Computed values

compound & space group & case & lab value & functional & remark & result \\
\hline
cubic NiO & - & - & - & r2SCAN & not the ground state & magnetic moment 1.0 μB/atom \\
ordered Ta$_{0.5}$Nb$_{0.5}$C & P$\bar{6}$m2 & - & - & vdW-DF-C09 & - & volume 13 Å³/atom \\
La$_2$WMoN$_6$ & Pmm2 & under uniaxial strain of -1.2% in the [010] direction & - & PBE & - & volume 14 Å³/atom \\
ZnGeN$_2$ & P$\bar{6}$m2 & under 6 GPa & ZnGeN2 (Pna21) at ambient pressure: volume = 11.40 Å³/atom (diffraction) & PBE+D3(BJ) & - & volume 12 Å³/atom \\
Ti$_2$Nb$_3$N$_5$ & R$\bar{3}$m & under 20 GPa & - & PBEsol & - & lattice constant a 2.970 Å; lattice constant c 37.21 Å; density 7.787 g/cm³; mean distance to the nearest neighbour 2.097 Å; mean distance from the Ti site to its 6 nearest neighbours 2.063 Å \\
K5NBr2 & P4/mmm & - & - & PET-OMat-S (machine-learned potential) & - & volume 35 Å³/atom \\
rhombohedral perovskite RbGeI$_3$ & - & - & RbGeI3 (Pm-3m): volume = 43.07 Å³/atom (diffraction) & r2SCAN & - & volume 43 Å³/atom \\
Ti$_2$Pb$_3$C$_3$Sn$_2$ & R3m & - & - & LDA & - & formation energy 1.0 eV/atom \\